Calculated properties

According to DFT (LDA), rhombohedral Cd$_{3}$HgSeTe$_{3}$ [R3m] has a mean atomic volume of 32.1 Å³/atom.
At the DFT-PBEsol level, TiMoC [P31m] shows a single-crystal elastic constant C33 of 421.9 GPa, a single-crystal elastic constant C44 of 128.0 GPa, a VRH Poisson's ratio of 0.284, a longitudinal wave speed c$_{L}$ in a polycrystal of 7.807 km/s, a speed of sound (shear waves, polycrystal) of 4.286 km/s and a Debye temperature Θ$_{D}$ from the average sound velocity of 616.7 K.
At the DFT-HSE06 level, SrPd2Sn2 [C2/m] shows a theoretical E$_{g}$ of 0.00 eV.
According to r2SCAN+rVV10, monoclinic YCuSnSe$_{2}$S [Cc] (ε$_{biax}$ = +2.4% in the (100) plane) has a theoretical E$_{g}$ of 1.41 eV.
According to r2SCAN+rVV10, tetragonal La2IrGaSb [P4/mmm, #123] (in the La2CoGaSb lattice) has an electronic density of states near the Fermi level (within about 0.2 eV) of 0.393 states/eV per atom.
According to r2SCAN+D3(BJ), orthorhombic Rb$_{2}$CdO$_{2}$ [Ibam] has a theoretical E$_{g}$ of 1.87 eV.
According to PET-MAD-S 1.6 (machine-learned potential), GeSi11 [P3m1] (remark: without LO-TO splitting) has a maximum zone-center phonon frequency (no LO-TO splitting) of 503 1/cm.
At the vdW-DF3-opt1 level, orthorhombic Cd$_{2}$SeTe [Pmmn] (remark: doubtful: it includes the strain energy of another functional's geometry) shows a formation energy of -0.36 eV per atom.
At the DFT-PBEsol level, orthorhombic Sc$_{2}$Ni$_{2}$Sn [Cmmm] (remark: without LO-TO splitting) shows a maximum zone-center phonon frequency (no LO-TO splitting) of 238 1/cm.
At the vdW-DF level, CsNaZn2P2 [P-3m1] shows a mean atomic volume of 25.4 Å³/atom.
At the PET-MAD-S 1.6 (machine-learned potential) level, rhombohedral Ti$_{3}$NbCN$_{3}$ [R3m] (remark: without LO-TO splitting) shows a maximum zone-center phonon frequency (no LO-TO splitting) of 620 1/cm.
According to DFT-r2SCAN, monoclinic Al$_{3}$GaS$_{4}$Se$_{2}$ [Cm] has a theoretical E$_{g}$ of 2.96 eV.
In the lab, BaTiO3 (tetragonal, P4mm) shows a band gap of 3.3 eV. At the HISS level, orthorhombic barium titanate shows a theoretical E$_{g}$ of 4.45 eV.
According to DFT-r2SCAN, Ag5Pd [P-62m] has a theoretical density of 10.60 g/cm3, a ⟨d$_{NN}$⟩ of 2.852 Å, a unit cell dimension a of 4.973 Å, a cell length c of 4.721 Å and an average Pd-site bond length (12 nearest neighbors) of 2.872 Å.
In the lab, unstrained AlSb (F-43m) shows a highest zone-centre phonon of 319 cm⁻¹ (infrared reststrahlen reflectivity). According to DFT-PBEsol, cubic aluminum antimonide [F$\bar{4}$3m] (+1.5% shear, axes [110] and [001]) (remark: without LO-TO splitting) has a maximum zone-center phonon frequency (no LO-TO splitting) of 314 1/cm.
According to PET-OMAD-S (machine-learned potential), YAgTe2 [C2/m] has a mean atomic volume of 27.3 Å³/atom.